Computed values

Calculations on Na3AuCl6 (sodium gold chloride) (space group P21/c) with r2SCAN+rVV10 yield a theoretical min. direct gap (incl. SOC) of 1.83 eV. Calculations on AcRuPN (space group P4/nmm) with DFT-r2SCAN yield a CIELAB lightness of 61, a colour parameter a* of 2, a b* of -4 and a C* of 5. Calculations on KRaSiO3(OH) (space group P21) with DFT-r2SCAN yield a theoretical min. direct gap (incl. SOC) of 4.36 eV. With DFT-r2SCAN, we obtain for Y4AuS3 (space group Cmmm) a 450 nm reflectance of 37 %, a 550 nm reflectance of 44 %, a 633 nm reflectance of 47 % and a 650 nm reflectance of 47 %. With r2SCAN + spin-orbit coupling, we obtain for CsK2TaO4 (cesium potassium tantalum oxide) (space group I-42m) a spin splitting of the valence band of 0.00 meV and an energy separation of the spin-split conduction bands of 0.00 meV. With DFT-r2SCAN, we obtain for intermetallic Sc2TaFe (space group P4mm) a Fermi-level density of states of 1.03 per eV per atom. With DFT-r2SCAN, we obtain for intermetallic Ni5Rh2Cu (space group I4/mmm) a bare conduction-electron plasma energy Ep of 5.78 eV, a minimum unscreened plasma energy over polarizations of 5.34 eV, a localized surface plasmon resonance quality factor −ε1/ε2 at 633 nm of 0.76, a solar absorptance of an opaque sample of 25 %, a light transmittance τv of a 10 nm layer of 18 % and an energy width ΔE of the hyperbolic window of 0.00 eV. With r2SCAN+U+rVV10, we obtain for K6V3Cl14 (potassium vanadium chloride) (space group P3) a ΔEf of -1.9 eV atom⁻¹. Calculations on ordered CsLiTe0.5Se0.5 (space group P4mm) with r2SCAN+rVV10 yield a theoretical energy band gap of 2.6 eV. With r2SCAN+rVV10, we obtain for Tl2Tb2HfS6 (thallium terbium hafnium sulfide) (space group C2/m) a nearest-neighbour Hf–S distance of 2.56 Å, a nearest-neighbour Tb–S distance of 2.74 Å and a nearest-neighbour Tl–S distance of 3.15 Å. With DFT-r2SCAN, we obtain for BaPd3In2 (space group P6/mmm) a theoretical energy band gap of 0.0 eV. With r2SCAN+rVV10, we obtain for PdIrBr6 (palladium iridium bromide) (space group C2/m) a magnetization M of 0.0 μB per atom. Calculations on Sr2Mo2O5N (space group Pmmm) with r2SCAN+U yield a N NQCC (absolute value) of 1.95 MHz and a highest-frequency N NQR line of 1.49 MHz. With DFT-r2SCAN, we obtain for SrCeCuSeS2 (space group Cmcm) an occupation n_5d per Ce atom of 1.8, an occupation n_4f per Ce atom of 1.3, an occupied Ce 4f band center relative to the valence band maximum of -0.25 eV, an occupation n_3d per Cu atom of 9.7, an occupied Cu 3d band center relative to the valence band maximum of -2.69 eV and an occupation n_4p per Se atom of 4.9. Calculations on CdRuF6 (cadmium ruthenium fluoride) (space group R-3) with r2SCAN shifted to the HSE06 gap yield a long-wavelength refractive index of 1.67, a high-frequency relative permittivity of 2.77, a 589 nm refractive index of 1.72, a long-wavelength birefringence of 0.032, a birefringence at 589 nm of 0.046 and an absorption threshold for vertical transitions at α = 1 μm⁻¹ of 2.40 eV. With r2SCAN+rVV10, we obtain for AuSnSe (gold tin selenide) (space group Pnma) an Au 5d contribution to N(EF) in states per eV per Au atom of 0.12, a Sn 5s contribution to N(EF) in states per eV per Sn atom of 0.14, a Sn 5p contribution to N(EF) in states per eV per Sn atom of 0.22 and a Se 4p contribution to N(EF) in states per eV per Se atom of 0.23. With r2SCAN+rVV10, we obtain for Rb2Cu2GeCl6 (space group C2/m) a nearest-neighbour Cu–Cl distance of 2.22 Å, a nearest-neighbour Ge–Cl distance of 2.65 Å and a nearest-neighbour Rb–Cl distance of 3.29 Å. With DFT-HSE06, we obtain for LiSi2N3 (space group Cmc21) a theoretical lowest direct bandgap of 6.97 eV and a theoretical band gap with SOC of 6.50 eV. In experiments on LiSi2N3 (Cmc21), the band gap is 6.4 eV (powder). With DFT-r2SCAN, we obtain for intermetallic Ag5Au3 (space group Cmmm) a ΔEf of -0.1 eV atom⁻¹. With DFT-HSE06, we obtain for La6UO12 (lanthanum uranium oxide) (space group R-3) a theoretical lowest direct bandgap of 3.76 eV, a theoretical band gap with SOC of 3.61 eV and a theoretical min. direct gap (incl. SOC) of 3.63 eV. With r2SCAN+rVV10, we obtain for C9H7BN10 (space group P-1) an energy spacing of the two uppermost valence bands of 0.01 eV. With r2SCAN+U, we obtain for NbV3O8 (niobium vanadium oxide) (space group Cm) a hole effective mass at 24° from the normal to the ab plane of 19 m_0, a hole band mass in a direction inclined at 24° to [100] of 30 m_0 and a hole effective mass along the b axis of 47 m_0. Calculations on Ho2YbSe4 (space group Pnma) with r2SCAN+rVV10 yield a volume of 26 A^3/atom. Calculations on LaSnS (lanthanum tin sulfide) (space group P4/nmm) with r2SCAN+rVV10 yield a product of resistivity and electron mean free path along the least favourable axis of 93.0 ×10⁻¹⁶ Ω m². Calculations on Zr5Ge3N (space group P63/mcm) with DFT-r2SCAN yield a volume of 17 A^3/atom. With DFT-r2SCAN, we obtain for intermetallic La6Zn5Al (space group Cmmm) an average atomic basin volume of lanthanum from Bader analysis of 25.8 Å^3, an average atomic basin volume of zinc from Bader analysis of 27.1 Å^3 and an average atomic basin volume of aluminum from Bader analysis of 30.1 Å^3. Calculations on Rb3Cu5O4 (rubidium copper oxide) (space group P21/c) with r2SCAN shifted to the HSE06 gap yield a RI (λ = 589 nm, ⊥ ab plane) of 2.00, a b-axis refractive index at 589 nm of 2.03 and a refractive index along the a axis at 589 nm of 2.04. With r2SCAN+rVV10, we obtain for Rb2TiPoS2 (space group Cmcm) an E_hull of 0.0 meV atom⁻¹, a cohesive energy (E_coh) of 3.94 eV atom⁻¹, a crystal density of 4.39 g cm⁻³ and a formation energy per atom including spin-orbit coupling of -1.386 eV atom⁻¹. Calculations on LiGeSbSe3 (space group P3m1) with DFT-r2SCAN yield an electron eff. mass (ab plane) of 0.21 m_0 and an electron effective mass along c of 4.4 m_0. With DFT-r2SCAN, we obtain for copper(II) selenide (CuSe) (space group F-43m) a single-crystal elastic constant C11 of 85.7 GPa, a single-crystal elastic constant C12 of 73.7 GPa and a single-crystal elastic constant C44 of 18.5 GPa. With r2SCAN+rVV10, we obtain for Bi2SbTe3 (space group P-3m1) a CIELAB lightness of 88, a colour parameter a* of -1, a b* of -3 and a C* of 3. Calculations on intermetallic La6NiAl2 (space group P-62m) with DFT-r2SCAN yield a volume of 29 A^3/atom.